When Ag4Se3 (I41/amd) is calculated with DFT (PBEsol), the ΔE_f is 0.10 eV atom⁻¹.

When Ca3BN3 (P4/mmm) is calculated with PET-MAD-S 1.6 (machine-learned potential), the ΔE_f is -1.30 eV atom⁻¹.

We ran hybrid DFT (HSE06) on MgSc3Pd2 (P4/mmm) and found that its ΔE_f is -0.73 eV atom⁻¹.

When fluorite-type Al2Cu is calculated with DFT (PBEsol), the ΔE_f is -0.18 eV atom⁻¹. Experiment gives Al2Cu (θ, I4/mcm) a formation enthalpy of -40.2 kJ/mol.

We ran DFT (r2SCAN) on Ag3Ge (Pm-3m) and found that its ΔE_f is 0.15 eV atom⁻¹.

When Al5Si (P-62m) is calculated with hybrid DFT (HSE06), the ΔE_f is 0.13 eV atom⁻¹.

When chalcopyrite magnesium silicon arsenide is calculated with AM05 (remark: doubtful: it includes the strain energy of another functional's geometry), the ΔE_f is -0.28 eV atom⁻¹.

We ran MACE-MPA-0 (machine-learned potential) on ordered Mg0.75Zn0.25O (Pm) and found that its ΔE_f is -2.47 eV atom⁻¹.

We ran hybrid DFT (HSE06) on Nb2GaC MAX phase (P63/mmc) (remark: doubtful: it includes the strain energy of another functional's geometry) and found that its ΔE_f is -0.68 eV atom⁻¹.

We ran DFT (PBEsol) on BSiAsN4 (R3) and found that its ΔE_f is -0.48 eV atom⁻¹.

We ran hybrid DFT (HSE06) on Ta2ZrSi2C5 (P3m1) and found that its ΔE_f is -0.03 eV atom⁻¹.

We ran DFT (r2SCAN) on RbSc2Br7 (Cmmm) and found that its ΔE_f is -2.00 eV atom⁻¹.

When Ba2Ni3 (P-3m1) is calculated with WC (remark: doubtful: it includes the strain energy of another functional's geometry), the ΔE_f is -0.04 eV atom⁻¹.

When V2WB6 (R-3m) is calculated with DFT (r2SCAN), the ΔE_f is -0.55 eV atom⁻¹.

When FeB (Cmcm) is calculated with DFT (PBEsol), the ΔE_f is -0.46 eV atom⁻¹. In experiments on FeB (orthorhombic, Pnma), the formation enthalpy is -71.1 kJ/mol (298.15 K).

We ran hybrid DFT (HSE06) on Cr3WSb8 (P422) and found that its ΔE_f is 0.08 eV atom⁻¹.

When Hg2Mg3S3Te2 (R3m) is calculated with DFT (PBEsol), the ΔE_f is -0.74 eV atom⁻¹.

We ran DFT (PBEsol) on WGaS4 (C2/m) and found that its ΔE_f is -0.53 eV atom⁻¹.

When MoCu (Pmmn) is calculated with SCAN+rVV10 (remark: doubtful: it includes the strain energy of another functional's geometry), the ΔE_f is 0.26 eV atom⁻¹.

When Sc10CuAu (I4/mmm) is calculated with DFT (PBEsol), the ΔE_f is -0.13 eV atom⁻¹.

We ran DFT-LDA on IrGe (Pnma) (remark: doubtful: it includes the strain energy of another functional's geometry) and found that its ΔE_f is -0.26 eV atom⁻¹. When it is measured, the formation enthalpy is -66.2 kJ/mol (by direct synthesis calorimetry).

When TaNb2C2 (Immm) is calculated with SOGGA, the ΔE_f is -0.65 eV atom⁻¹.

We ran DFT-LDA on 6H-Ba3SrTa2O9 (remark: doubtful: it includes the strain energy of another functional's geometry) and found that its ΔE_f is -3.32 eV atom⁻¹.

We ran DFT (r2SCAN) on Sr2K2NiO2Se2 (I4/mmm) (remark: doubtful) and found that its ΔE_f is -1.64 eV atom⁻¹.

When ordered LaCoSn0.5Si0.5 (P4mm) is calculated with N12, the ΔE_f is -0.68 eV atom⁻¹.

When Sr2As2O2Se3 (C2/m) is calculated with r2SCAN+D3(BJ) (remark: doubtful: it includes the strain energy of another functional's geometry), the ΔE_f is -1.61 eV atom⁻¹.

We ran DFT-LDA on Ti4ZnAlN2 (P-6m2) and found that its ΔE_f is -1.46 eV atom⁻¹.

We ran DFT (r2SCAN) on MgSc2O (R-3m) and found that its ΔE_f is -1.60 eV atom⁻¹.

When YBiO2Se (Cmcm) is calculated with DFT (PBEsol), the ΔE_f is -2.07 eV atom⁻¹.

We ran hybrid DFT (HSE06) on HfSiCSn (P3m1) and found that its ΔE_f is 0.55 eV atom⁻¹.

When V4AlSnC2 (P-6m2) is calculated with r2SCAN+SOC, the ΔE_f is -0.49 eV atom⁻¹.

When GaSc2In3N6 (P3m1) is calculated with PET-OMat-S (machine-learned potential), the ΔE_f is -0.49 eV atom⁻¹.